Within DFT (PBEsol), triclinic ordered Sn₀.₇₅Ge₀.₇₅Si₁.₅N₄ [P1] is found to have an electron effective mass of 0.34 m0. Within DFT (PBE), tetragonal BaSrTiRuO₆ [P4mm] (biaxially strained by -1.5% in the (110) plane) is found to have a cell parameter a of 3.963 Å, a unit-cell edge length c of 7.923 Å, a mass per unit volume of 6.272 g cm⁻³, an avg. NN distance r_NN of 2.121 Å, a min. O–1NN distance of 1.900 Å and a maximum first-shell bond length around oxygen of 2.035 Å. Within DFT (PBEsol), Pt3In7 [Im-3m] is found to have a formation energy of -0.4 eV per atom. CoNi2Cu [P-6m2] (on the lattice of CoAg2Cu) was studied in DFT (PBE), where its density of electronic states g(E) within roughly 0.2 eV on either side of the Fermi level equals 1.446 states/eV per atom, its Fermi velocity averaged over the Fermi surface equals 2.430 10⁵ m/s, its spin polarization near the Fermi level equals -74.60 % and its maximum spin magnetic moment on a single atom equals 1.934 μ_B. Within DFT (PBE), CaHfTa2O8 [P2] is found to have a mass per unit volume of 7.720 g cm⁻³, an avg. NN distance r_NN of 1.983 Å, a cell parameter a of 4.962 Å, a lattice constant b of 5.845 Å, a unit-cell edge length c of 5.259 Å and a lattice parameter β (conventional cell) of 92.28 °. monoclinic InScO₃ (indium scandium oxide) [C2/m] was studied in DFT (PBE), where its computed min. direct gap equals 3.067 eV. rhombohedral CoNi₄Si₁₀ (cobalt nickel silicide) [R3̄m] (-1.5% axial strain in the [0001] direction) was studied in r2SCAN meta-GGA, where its density of electronic states g(E) within roughly 0.4 eV on either side of the Fermi level equals 0.195 states/eV per atom, its energy difference ΔE with respect to the unstrained lattice equals 2.732 meV per atom and its uniaxial stress σ (positive in tension) equals -4.645 GPa. Within PBEsol+D3(BJ), BaBiO2Br [I4mm] (+2% uniaxial strain along [110]) is found to have a computed band gap E_g of 1.5 eV. Within PBE+D3(BJ), GaP (gallium phosphide) is found to have a K_0 of 83 GPa. In experiments on GaP (F-43m), the bulk modulus is 88.7 GPa. Within DFT (PBEsol), Ru4GeSi3 [R3] is found to have a computed min. direct gap of 0.283 eV. K2TaBiO6 [Fm-3m] was studied in r2SCAN+D3(BJ)-ATM (remark: doubtful), where its low-frequency dielectric constant equals 25. hexagonal ordered Si₀.₅Sn₀.₅ [P6₃mc] was studied in MS2, where its hole eff. mass (directional harmonic avg.) equals 0.163 m0. tetragonal Li₄SrSe₂Br₂ [P4/mmm] was studied in PBE+D3(BJ)+SOC, where its computed band gap E_g equals 2.6 eV. Within r2SCAN+D3(BJ), orthorhombic SiSe₂ [Ibam] (ε_biax = +1% in the (100) plane, all other strains zero) is found to have an avg. NN distance r_NN of 2.285 Å, a min. Si–1NN distance of 2.285 Å and a maximum first-shell bond length around silicon of 2.285 Å. tetragonal MgMoO₄ (magnesium molybdenum oxide) [I4₁/amd] was studied in DFT (PBEsol) (remark: without LO-TO splitting), where its ω_max(Γ) equals 945 cm⁻¹. Within r2SCAN meta-GGA, L12 NbRh₃ is found to have a density of electronic states g(E) within roughly 0.2 eV on either side of the Fermi level of 0.526 states/eV per atom, a Fermi velocity averaged over the Fermi surface of 5.549 10⁵ m/s, a Voigt–Reuss–Hill shear modulus of 157.9 GPa, an aggregate Young's modulus Y (VRH) of 397.4 GPa, a single-crystal elastic constant C11 of 430.4 GPa and a single-crystal elastic constant C12 of 195.7 GPa.